According to LDA, RhCo (space group P2/m) has a calculated energy band gap of 0.00 eV.
According to rev-vdW-DF2, a 2D sheet of 1T-SnSSe (5 layers) has a calculated energy band gap of 0.23 eV. In the lab, SnSSe (alloy, P-3m1) shows a band gap of 1.59 eV (nanostructure, diffuse reflectance).